First-principles data

[the study of a defect (r2SCAN, against HSE06's band edges)] Li2BaSnS4 in I-42m, H_{i} defect: ΔH_f of the defect at E_F = E_VBM + E_g/2 in its most favorable growth limit = 1.68 eV
[DFT (r2SCAN)] magnesium dimolybdate in P21/c: crystallographic density D_x = 3.44 g/cm³, formation energy with respect to competing phases = 6 meV atom⁻¹, cohesive energy = 5.60 eV per atom
[hybrid DFT (HSE06)] LaGeS3 in P21/c: calculated smallest direct gap = 3.14 eV, calculated E_gap with SO coupling = 2.90 eV
[hybrid DFT (HSE06)] Li4MnNb2WO12 in P1: calculated band gap = 3.35 eV
[r2SCAN+rVV10] tetradymite-type Bi2Te2Se: crystallographic density D_x = 7.56 g/cm³, cohesive energy = 2.91 eV per atom; vs experiment: density = 8.08 g/cm³ (kawazulite, calculated from X-ray cell)
[r2SCAN+rVV10] (10-10)-oriented wurtzite gallium mononitride surface, atoms: as cut: depth of the valence band maximum below the vacuum level in semilocal DFT = 5.86 eV, E_vac − E_CBM (semilocal DFT) = 3.50 eV; vs experiment: electron affinity = 4.06 eV ((10-10) face, scanning tunnelling spectroscopy in vacuum); GaN (P63mc): ionisation energy = 7.5 eV (p-type; sum of electron affinity and band gap)
[r2SCAN+rVV10] Sc6SiS4 in Cmcm: volume per atom = 18.5 Å3/atom
[r2SCAN, without spin-orbit coupling, over all directions] CuAuGa2O4 in P-6m2: electron band mass = 0.47 m₀
[r2SCAN+rVV10] Ag5CdCl8 in I-4 (remark: with most of the surface rearranged): elongation ratio of the Wulff shape = 1, flatness of the equilibrium crystal shape = 1.11, mean specific surface energy of the Wulff polyhedron = 0.316 J m-2, particle sphericity from the Wulff construction = 0.94
[DFT (r2SCAN)] ZrTaC2 in R-3m: mean linear thermal expansion coefficient at 300 K within the full quasi-harmonic approximation (r2SCAN) = 6.0 ppm/K, proportion of the positive part of the thermal expansion coefficient α at 300 K cancelled by phonons with Grüneisen parameter γ < 0, from the r2SCAN functional = 0.00 %
[RPBE] TmCuGa3 in I4mm, (112) surface (remark: on the Ga side of (112), next to Ga and Tm, at a higher saddle than the lowest, with the bond at 1.36 Å): E_TS for N2 dissociation in RPBE = 2.141 eV
[DFT (r2SCAN)] PrIr2Zn4 in I4/mmm: E_f = -0.38 eV per atom
[DFT (r2SCAN)] Ge2BP in I-42d: volume per atom = 16.8 Å3/atom
[DFT (r2SCAN)] Ta4AlC2 in Cmcm: magnetization M = 0.00 Bohr magnetons per atom
[r2SCAN+rVV10] (301)-oriented SbAs3Te6 surface in P21/m: surface energy per unit area = 0.22 J m-2
[DFT (r2SCAN)] Tl2Nb3S6 in R32: shear modulus G = 34 GPa, E-modulus = 84 GPa